Calculated properties

compound, symmetry, system, method, remark, result, experimental value
tetragonal Ni4TiAs2, P4_2/mnm, under uniaxial strain of +3% in the [110] direction, revPBE, -, DOS near EF (about ±0.4 eV) 0.825 states/eV per atom, -
tetragonal ScH2F, P4/mmm, in the unit cell of InH2F, hybrid DFT (HSE06), -, "computed direct gap Eg,dir 3.684 eV", -
tetragonal Zr2CaSr2O7, I4mm, -, vdW-DF-cx, doubtful: it includes the strain energy of another functional's geometry, formation enthalpy -3.47 eV atom⁻¹, -
trigonal AlGa3In2N6, P3m1, under biaxial strain of +1.6% in the (11-20) plane, DFT (PBE), -, (11-20) out-of-plane strain -1.012 %, -
tetragonal V2Se8I, I422, -, DFT (PBE), -, D_calc 4.776 g/cm3; avg. NN distance rNN 2.485 Å; length of lattice vector a 9.763 Å; c-axis length 12.55 Å; mean V-site bond distance (CN = 8) 2.573 Å, -
trigonal In4TeSe2S, P3m1, -, PBE+D3(BJ), -, G_VRH 14.52 GPa; VRH-averaged elastic modulus E 36.78 GPa; elastic stiffness c11 59.54 GPa; elastic stiffness c12 20.41 GPa; elastic stiffness c13 13.51 GPa, -
orthorhombic MoZrP2, Imm2, under uniaxial strain of +1% in the [001] direction, optB88-vdW, -, atomic volume 16.8 Å³ per atom, -
cubic InN, F-43m, under biaxial strain of -3% in the (001) plane, DFT (PBEsol), -, lowest optical-branch frequency at the BZ center (negative for an imaginary mode) 458.4 cm⁻¹, -
rhombohedral TiHfPb2O6, R3m, -, DFT (PBEsol), -, atomic volume 13.1 Å³ per atom, -
Na2MgC2O6, R-3, at 5 GPa, PET-MAD-S 1.6 (machine-learned potential), -, atomic volume 9.8 Å³ per atom, Na2MgC2O6 (R-3) at ambient pressure: volume 10.54 Å³/atom (diffraction)
rhombohedral AlZnScO4, R3m, -, revTPSS, -, "computed direct gap Eg,dir 3.222 eV", -
orthorhombic HfGeTi2S8, Pmm2, -, r2SCAN+rVV10, -, D_calc 3.916 g/cm3; avg. NN distance rNN 2.373 Å; length of lattice vector a 3.459 Å; lattice parameter b 4.867 Å; c-axis length 15.20 Å; average distance from the S site to its first coordination shell 2.422 Å, -
cubic perovskite TiPbO3, -, -, DFT (r2SCAN), -, bulk modulus K 193 GPa, "TiPbO3 (tetragonal perovskite, P4mm): bulk modulus 82.4 GPa (powder, 298 K, Birch-Murnaghan fit, K0' fixed at 4, diamond-anvil X-ray diffraction)"
trigonal MoWSe3Te, P3m1, -, PBE+D3(BJ), -, atomic volume 20.8 Å³ per atom, -
Ta2O5, Pmm2, +3% biaxial strain in the (100) plane, DFT (PBE), -, elastic strain energy 27.66 meV per atom; average of the two in-plane principal stresses (tension taken as positive) 9.688 GPa, -
SnMoSe4, P-6m2, -, DFT-LDA, doubtful: it includes the strain energy of another functional's geometry, formation enthalpy -0.30 eV atom⁻¹, -
Al2PSb, R3m, at 2 GPa, PBE+D3(BJ), -, hole effective mass mh* harmonically averaged over directions 0.236 m_e, -
Hg2SSe, P3m1, -1.2% biaxial strain in the (0001) plane, hybrid DFT (HSE06), -, computed band gap Eg 0.00 eV, -
B3 BeSe, -, +1.5% [110]/[001] shear strain, AM05, -, computed band gap Eg 2.49 eV, unstrained BeSe (F-43m): band gap 4.2 eV
tetragonal SnHgSTe, P4/mmm, pressure: 1.5 GPa, DFT (PBE), -, atomic volume 26.5 Å³ per atom, -
monoclinic Mn2Sr3P2As2, C2/c, -, DFT (PBE), -, formation enthalpy -0.78 eV atom⁻¹, -
cubic Mn, Im-3m, -, rSCAN, -, net magnetization 1.23 μB/atom, -
tetragonal Nb2MoHf2N5, I4mm, -, DFT (PBE), -, formation enthalpy -1.15 eV atom⁻¹, -
orthorhombic Pd2CoTi3Ge3, Amm2, -, AM05, doubtful: it includes the strain energy of another functional's geometry, formation enthalpy -0.70 eV atom⁻¹, -
GeSnF2I2, -, sheet, DFT-LDA, doubtful, E_vac − E_CBM 4.71 eV, -
hexagonal V2Ti3Ge3, P6_3/mcm, under uniaxial strain of -1.6% in the [0001] direction, SCAN, -, DOS near EF (about ±0.4 eV) 0.661 states/eV per atom, -
orthorhombic ordered Ga0.5Al0.5N, Pmc2_1, -, PBE+D3, -, "computed direct gap Eg,dir 2.956 eV", -
colquiriite AlCaLiF6, -, under biaxial strain of -0.75% in the (0001) plane, PBE+D3(BJ), -, computed band gap Eg 7.97 eV, unstrained AlCaLiF6 (P-31c): optical gap 10.7 eV (optical absorption edge)
ZrSnF6, -, "2D sheet, ε_biax = +0.5% in plane", HSE06@PBE, -, VBM depth below vacuum 7.82 eV, -
Mo3ReS4Se4, P3m1, +2% biaxial strain in the (0001) plane, PBE+D3(BJ), -, atomic volume 18.8 Å³ per atom, -
cinnabar-type CdTe, -, -, DFT (PBE), -, Debye temperature from elastic constants 169.4 K, "CdTe (zincblende, F-43m): Debye temperature 160 K (calorimetric, low-temperature limit)"
rhombohedral SnGeCSe, R3m, -, PBE+D3(BJ), -, DOS near EF (about ±0.2 eV) 0.409 states/eV per atom; ⟨vF⟩ 6.799 10⁵ m/s, -